DFT results

Task: estimate the r2SCAN+rVV10 result for Cs<sub>2</sub>MgBe<sub>2</sub>Se<sub>4</sub> (space group P4<sub>2</sub>/mcm, tetragonal).
Answer: ΔH<sub>f</sub> -1.16 eV/atom

Q: What does HSE06 hybrid DFT give for IrTeBr (space group P-3m1)?
A: The calculated E<sub>g</sub> is 1.55 eV.

Task: estimate the r2SCAN+rVV10 with independent particles and HSE06's gap result for Ag<sub>3</sub>NbSe<sub>4</sub> (space group P-43m, cubic) (gap: HSE06, wavelength: 589, thickness: 500).
Answer: independent-particle electronic dielectric constant 6.26

Task: estimate the r2SCAN+rVV10 result for Tl<sub>2</sub>HgSe<sub>4</sub> (space group Pmn2<sub>1</sub>, orthorhombic).
Answer: compression modulus 31 GPa

Task: estimate the the RPA on formation and cohesion (on PBEsol's orbitals) result for ScRhAs (space group Pnma, orthorhombic).
Answer: RPA atomization energy per atom 5.11 eV/atom

Q: What does GGA-PBE give for TmPt2Cd (space group Fm-3m)?
A: The modulus of rigidity (G) is 18 GPa and the modulus of elasticity is 51 GPa.

Q: What does r2SCAN+U+rVV10 give for molybdenum(II) chloride (space group I4/mmm, tetragonal)?
A: The ΔH<sub>f</sub> is -0.92 eV/atom.
In experiments on MoCl2 (Cmce), the formation enthalpy is -288.6 kJ/mol (298 K).

Q: What does r2SCANh give for SrLaCuH<sub>6</sub> (space group P3m1, trigonal)?
A: The magnetic moment is 0.00 μB per atom.

Q: What does r2SCAN meta-GGA give for Li<sub>2</sub>CaGe (space group Pmmn, orthorhombic)?
A: The mass density is 2.51 g/cm³, the energy relative to the most stable decomposition products is -33 meV/atom, the cohesive energy per atom is 2.80 eV/atom and the electronic DOS g(E<sub>F</sub>) is 0.11 per eV per atom.

Task: estimate the r2SCAN+U result for manganese chromate (space group P2/c, monoclinic).
Answer: magnetic moment 0.83 μB per atom
In the lab, Mn0.5Cr0.5O2 (alloy, orthorhombically distorted rutile, CaCl2 type, Pnnm) shows a saturation moment per atom of 0.107 μB.

Q: What does BEEF-vdW give for LuScF<sub>6</sub> (space group Fm-3m, cubic) (compare: mixture)?
A: The BEEF-vdW formation energy is -4.134 eV/atom, the BEEF-vdW ensemble standard deviation of the formation energy is 0.242 eV/atom, the uncertainty in the energy above the competing-phase mixture is 32 meV/atom and the ensemble fraction with E < E(competing-phase mixture) is 65 %.

Task: estimate the r2SCAN meta-GGA result for NaRhGeO<sub>4</sub> (space group P2<sub>1</sub>/m, monoclinic).
Answer: calculated E<sub>g</sub> 2.24 eV

Q: What does r2SCAN meta-GGA give for Sc2Ni3GaSi4 (space group Ibam)?
A: The mass density is 5.26 g/cm³, the cohesive energy per atom is 5.06 eV/atom and the electronic DOS g(E<sub>F</sub>) is 0.213 per eV per atom.

Q: What does HSE06+D3 give for As2O3 (space group I-43d)?
A: The cell volume per atom is 15.8 Å³ per atom.
In the lab, As2O3 (P21/c) shows a volume of 15.74 Å³/atom (diffraction).

Q: What does derived from the RPA on formation and cohesion (on PBEsol's orbitals) give for MnP4 (space group Cc)?
A: The compound formation energy per phosphorus atom in the random phase approximation is -0.48 eV.

Q: What does r2SCAN+rVV10 give for CsIn<sub>4</sub>I<sub>5</sub> (space group R-3m, rhombohedral)?
A: The mass density is 4.67 g/cm³, the energy relative to the most stable decomposition products is 68 meV/atom and the cohesive energy per atom is 2.57 eV/atom.

Q: What does r2SCAN meta-GGA give for GdPt4Cd (space group F-43m) (remark: the magnetic order is undecided)?
A: The site magnetic moment (max.) is 7.04 μB, the saturation magnetic polarisation J<sub>s</sub> is 0.00 T, the absolute DOS spin polarization at E<sub>F</sub> is 0.0 % and the lowest energy among non-FM spin configurations, referenced to FM is -2 meV per magnetic atom.

Q: What does GGA-PBE give for cadmium sulfide (space group Cmcm, orthorhombic)?
A: The magnetic moment is 0.00 μB per atom.

Q: What does r2SCAN+U give for epsilon-iron oxyhydroxide (space group Pmn2<sub>1</sub>, orthorhombic)?
A: The ΔH<sub>f</sub> is -1.48 eV/atom.
Experimentally, FeO(OH) (α, goethite, Pnma) has a formation enthalpy of -133.6 kcal/mol.

Task: estimate the r2SCAN+rVV10 result for Cs<sub>2</sub>MgBr<sub>4</sub> (space group Pnma, orthorhombic).
Answer: mass density 3.78 g/cm³, energy relative to the most stable decomposition products 23 meV/atom and cohesive energy per atom 3.25 eV/atom

Task: estimate the GGA-PBE result for TiNbMoAl (space group F-43m, cubic).
Answer: mass density 6.64 g/cm³, energy relative to the most stable decomposition products 47 meV/atom, cohesive energy per atom 5.74 eV/atom and electronic DOS g(E<sub>F</sub>) 0.18 per eV per atom
In the lab, TiNbMoAl (bcc, Im-3m) shows a density of 6.5 g/cm³.

Q: What does GGA-PBE give for CeIrPtB<sub>2</sub> (space group Fdd2, orthorhombic)?
A: The compression modulus is 172 GPa.

Q: What does r2SCAN meta-GGA give for Ni<sub>3</sub>V<sub>2</sub>S<sub>6</sub> (space group P-31m, trigonal)?
A: The mass density is 4.67 g/cm³, the cohesive energy per atom is 4.53 eV/atom and the electronic DOS g(E<sub>F</sub>) is 0.132 per eV per atom.

Task: estimate the r2SCAN meta-GGA result for LiAlSi<sub>2</sub>N<sub>4</sub> (space group Pc, monoclinic).
Answer: cell volume per atom 9.7 Å³ per atom

Q: What does r2SCAN+rVV10 give for Gd2OCl4 (space group P21/m)?
A: The calculated E<sub>g</sub> is 3.27 eV.

Q: What does r2SCAN+rVV10 give for ScAuSi (space group P-6m2, hexagonal)?
A: The cell volume per atom is 17.5 Å³ per atom.
In experiments on it, the volume is 17.42 Å³/atom (diffraction).

Q: What does an independent-particle absorption spectrum (r2SCAN+rVV10, shifted to HSE06's gap) give for KPd<sub>3</sub>Br<sub>7</sub> (space group R3, rhombohedral) (gap: HSE06, wavelength: 589, thickness: 500)?
A: The calculated optical absorption edge minus bandgap is 0.10 eV, the variation of the optical absorption onset with polarisation is 0.01 eV, the optical absorption coefficient α at 589 nm is 0.00 per μm, the photovoltaic efficiency limit for an absorber thickness of 500 nm is 18.5 %, the refractive index at 589 nm is 3.30 and the birefringence at 589 nm is 0.529.

Q: What does PET-MAD corrected by r2SCAN give for B2 CuBe?
A: The melting enthalpy normalized to the cold crystal's volume is 2.94 kJ/cm³.

Task: estimate the r2SCAN meta-GGA result for Pt<sub>3</sub>Sn<sub>2</sub>Bi<sub>2</sub> (space group P6<sub>3</sub>/mmc, hexagonal).
Answer: ΔH<sub>f</sub> -0.41 eV/atom

Q: What does r2SCAN meta-GGA give for zirconium diarsenide (space group Pnma, orthorhombic)?
A: The mass density is 6.95 g/cm³, the energy relative to the most stable decomposition products is -71 meV/atom, the cohesive energy per atom is 4.77 eV/atom and the electronic DOS g(E<sub>F</sub>) is 0.12 per eV per atom.

Task: estimate the r2SCAN+U result for VTcF6 (space group Fm-3m).
Answer: site magnetic moment (max.) 2.09 μB, saturation magnetic polarisation J<sub>s</sub> 0.00 T and lowest energy among non-FM spin configurations, referenced to FM -234 meV per magnetic atom

Q: What does r2SCAN meta-GGA give for MgTa<sub>3</sub>O<sub>5</sub> (space group P-1, triclinic)?
A: The cell volume per atom is 11.9 Å³ per atom.